Within HSE06, corrected for spin-orbit coupling, tetragonal Pb2CsBr5 is found to have a heat of formation of -1.19 eV/atom.

sodium hexatitanate in C2/m was studied in SCAN, where its lattice parameter a equals 15.050 angstrom, its cell parameter along the b axis equals 3.720 angstrom, its c lattice constant equals 9.184 angstrom and its β equals 98.82 °.

Within r2SCAN+D3, CeRu4P12 in Im-3 (remark: in its own antiferromagnetic order) is found to have a total magnetic moment per atom of 0.00 μ_B/atom.

Within PBE+D3, Ni3Ce7 in P63mc (remark: it relaxed far from the starting structure) is found to have an atomic volume of 22.2 Å³ per atom.

Within r2SCAN, potassium magnesium carbonate in R-3m is found to have a lattice parameter a of 5.154 angstrom and a c lattice constant of 17.184 angstrom. As measured, K2Mg(CO3)2 (R-3m) has a = 5.154, c = 17.288 Å (single crystal, synchrotron single-crystal XRD).

Within PBE0, Ca4Al6WO16 in I-43m is found to have a lattice parameter a of 9.374 angstrom. Experimentally, it has a = 9.29 Å (diffraction).

Within vdW-DF3-opt2, L21 GaVCo2 is found to have a lattice parameter a of 5.719 angstrom. Measurements on it find a = 5.779 Å.

Within r2SCAN, layered perovskite Sr2RuO4 in I4/mmm is found to have a heat of formation of -2.35 eV/atom.

Within PBE, Pb5S2I6 in C2/m is found to have a lattice parameter a of 15.089 angstrom, a cell parameter along the b axis of 4.508 angstrom, a c lattice constant of 15.117 angstrom and a β of 98.92 °. In the lab, it shows a = 14.338, b = 4.437, c = 14.552 Å (single crystal, single-crystal X-ray diffraction, on the paper's own axes).

Cu2ZnSiS4 in Pmn21 was studied in revPBE, where its heat of formation equals -0.50 eV/atom.

Cs2AgF4 in Cmce was studied in r2SCAN, where its site-resolved spin magnetic moment of Ag equals 0.55 Bohr magnetons.

Within HSE06, cubic silver(I) molybdate is found to have an atomic volume of 14.8 Å³ per atom. In experiments on it, the volume is 14.45 Å³/atom (298 K, diffraction).

α-magnesium hydride was studied in HSE06, where its atomic volume equals 10.1 Å³ per atom. As measured, it has a volume of 10.27 Å³/atom (diffraction).

Within r2SCAN, chalcopyrite zinc tin phosphide (remark: the highest of several in any direction) is found to have a wavenumber of the LO mode at the zone centre of 360 cm-1.

wurtzstannite copper cadmium germanium sulfide was studied in PBE, where its calculated band gap equals 0.31 eV. In experiments on it, the band gap is 2.05 eV (orthorhombic wurtzite-like, quoted from earlier experiment).

AuRbI3 in C2/m was studied in RPBE (remark: it relaxed far from the starting structure), where its lattice parameter a equals 13.556 angstrom, its cell parameter along the b axis equals 8.465 angstrom, its c lattice constant equals 10.309 angstrom and its β equals 108.59 °. Experiment gives it a = 13.447, b = 7.873, c = 8.767 Å (single crystal, 200 K, single-crystal X-ray diffraction, on the paper's own axes).